Simulation summary

| formula | space group | case | method | remark | V/N [Å³/atom] | lab value |
|---|---|---|---|---|---|---|
| K₄NiP₂ | R3̄m | - | PET-OMat-S (machine-learned potential) | not the ground state | 33.5 | - |
| VZnCd2In3 | C2/m | - | PBEsol | - | 20.5 | - |
| CuZn₂GaTe₄ | I4̄2m | - | PBEsol | - | 27.4 | - |
| RuNi₇Ge₄ | P3̄m1 | - | SevenNet-0 (machine-learned potential) | - | 12.2 | - |
| Hf₃PtSe₈ | P3̄m1 | under biaxial strain of -1.5% in the (0001) plane | r2SCAN+D3(BJ) | - | 23.7 | - |
| Cd5SSeTe3 | Cm | +1.5% biaxial strain in the (001) plane | HSE06 | - | 32.1 | - |
| FePdS₂ | P6̄m2 | pressurized to 16 GPa | r2SCAN | doubtful | 13.9 | - |
| FeTi₂Si₂ | C2/m | - | LDA | - | 13.4 | - |
| Y₄Pt₄Ga | C2/m | - | PBEsol | - | 21.0 | - |
| LuCu2As2 | P-3m1 | - | MACE-MPA-0 (machine-learned potential) | - | 18.2 | - |
| Ag₃PS₄ | Pmn2₁ | - | r2SCAN | - | 21.3 | volume 21.32 Å³/atom (diffraction) |
| Sc₃Y₂Ga₂N₇ | R3m | pressurized to 3 GPa | CHGNet 0.3.0+D3(BJ) (machine-learned potential) | - | 11.5 | - |
| Ti₄FeRh | P4/mmm | -0.5% uniaxial strain parallel to [110] | r2SCAN | - | 14.6 | - |
| SrMg₂As₂O₈ | R3̄ | - | HSE06 | - | 12.4 | - |
| NaPrRuH₆ | P4₂/mmc | - | GAM | - | 11.2 | - |
| RePd6Au2 | C2/m | - | PBEsol | - | 14.9 | - |
| Y₃Pd₃Zn₂Cd | Amm2 | - | PET-OMat-S (machine-learned potential) | - | 20.6 | - |
| SrMg₂Au₂Al₂ | R3̄m | - | r2SCAN | - | 22.5 | - |
| La₃CuSnSe₇ | P6₃ | - | PBEsol | - | 25.4 | - |
| cubic Laves phase NbCo₂ | - | - | HSE12 | - | 12.3 | volume 12.95 Å³/atom (diffraction) |
| Nb₄GaC₂P | P6̄m2 | pressurized to 4.5 GPa | PBEsol | - | 13.5 | - |
| V₃Hf₄Ga | Pmmm | - | PBEsol | - | 17.5 | - |
| CrAu₂ | Pnma | pressurized to 3 GPa | PET-OMat-S (machine-learned potential) | - | 16.7 | - |
| Fe4Ni3 | I4/mmm | -2.4% uniaxial strain along [001] | PET-OMat-S (machine-learned potential) | - | 11.2 | - |